Crystal & Symmetry & Case & Method & Remark & Result & measured \\
\hline
η-Mn$_3$N$_2$ & - & +3% (001) biaxial strain, out-of-plane dimension fixed & AM05 & - & density of states N(E) averaged over approximately E$_F$ ± 0.4 eV 0.458 states/eV per atom; largest atomic spin magnetic moment 3.345 Bohr magnetons & unstrained Mn3N2 (I4/mmm): ordered moment = 3.4 μB (for Mn, 11 K, neutron powder diffraction) \\
orthorhombic Cu2ZnGeS2Se2 & Fmm2, No. 42 & - & PET-OMat-S (machine-learned potential) & - & ΔH$_f$ -0.40 eV per atom & - \\
Eu2Pd3 & Immm & - & hybrid DFT (HSE06) & - & theoretical bandgap energy 0.00 eV & - \\
Sr$_2$PCl & R-3m, rhombohedral & - & DFT (LDA) & - & m$_e$* 0.41 m₀ & - \\
PbCd$_5$S$_6$ & R3, rhombohedral & - & DFT (r2SCAN) & - & m$_e$* 0.27 m₀ & - \\
MgAgAl$_4$ & C2/m, monoclinic & +2.4% (001) biaxial strain & DFT (r2SCAN) & - & lowest optical-branch frequency at the BZ center (negative for an imaginary mode) 77.72 cm-1 & - \\
GaAlPSb & P2221 & - & PET-MAD-S 1.6 (machine-learned potential) & - & polycrystalline shear wave velocity 2.898 km s⁻¹; elastic-constant Debye temperature T$_D$ 330.2 K & - \\
TaPdGe2 & P4/nmm & - & PET-OMat-S (machine-learned potential) & - & atomic volume 16.4 Å³ per atom & - \\
CaCu$_2$SiTe$_4$ & I-42m, tetragonal & - & DFT (PBEsol) & - & ΔH$_f$ -0.35 eV per atom & - \\
SrNbO3 & I4/mcm & - & rSCAN & doubtful: it includes the strain energy of another functional's geometry & ΔH$_f$ -3.04 eV per atom & - \\
ScInN2 & R-3m & +2.4% biaxial strain in the (0001) plane & DD-RSH-CAM & - & theoretical bandgap energy 2.82 eV & - \\
Cd$_4$MgSTe$_4$ & R3m, rhombohedral & - & DFT (r2SCAN) & - & hole effective mass (harmonic mean over directions) 0.296 m₀ & - \\